{"compound": "Fe2CoPt", "space_group": "Pmm2", "system": "+1.6% biaxial strain in the (001) plane", "method": "PBE", "average volume per atom [Å³/atom]": 13}
{"compound": "CdIn2GeO6", "space_group": "P-6m2", "method": "r2SCAN", "average volume per atom [Å³/atom]": 13}
{"compound": "Ba2ZrTiO6 (barium zirconium titanium oxide)", "space_group": "P4/mmm", "system": "uniaxially strained by +1% along [001]", "method": "r2SCAN+rVV10", "average volume per atom [Å³/atom]": 14}
{"compound": "CuMnO2", "space_group": "C2/m", "system": "-1.5% uniaxial strain along [010]", "lab value": "unstrained CuMnO2 (C2/m): volume = 11.38 Å³/atom (diffraction)", "method": "SevenNet-l3i5 (machine-learned potential)", "average volume per atom [Å³/atom]": 12}
{"compound": "Zr4CoIr3Sb4 (zirconium cobalt iridium antimonide)", "space_group": "P-43m", "method": "PBEsol", "average volume per atom [Å³/atom]": 20}
{"compound": "Ca-Ga compound Ca3Ga", "space_group": "Fm-3m", "method": "PBEsol", "average volume per atom [Å³/atom]": 29}
{"compound": "ReW2O9 (rhenium tungsten oxide)", "space_group": "P-3m1", "system": "uniaxially strained by -3% along [11-20]", "method": "LDA", "average volume per atom [Å³/atom]": 13}
{"compound": "bismuth antimonide (BiSb)", "space_group": "R3m", "method": "PET-OMAD-S (machine-learned potential)", "average volume per atom [Å³/atom]": 32}
{"compound": "CdHgBe2S4 (cadmium mercury beryllium sulfide)", "space_group": "P3m1", "system": "uniaxially strained by -1.5% along [0001]", "method": "PBEsol", "average volume per atom [Å³/atom]": 19}
{"compound": "Sc-Co-Ni compound Sc2Co2Ni", "space_group": "Cmce", "method": "PBE", "average volume per atom [Å³/atom]": 15}
{"compound": "LiAuS (lithium gold sulfide)", "space_group": "Fddd", "lab value": "volume = 18.69 Å³/atom (153 K, diffraction)", "method": "PBE", "average volume per atom [Å³/atom]": 19}
{"compound": "Pt-Cu compound PtCu", "space_group": "C2", "method": "MEAM (force field)", "average volume per atom [Å³/atom]": 14}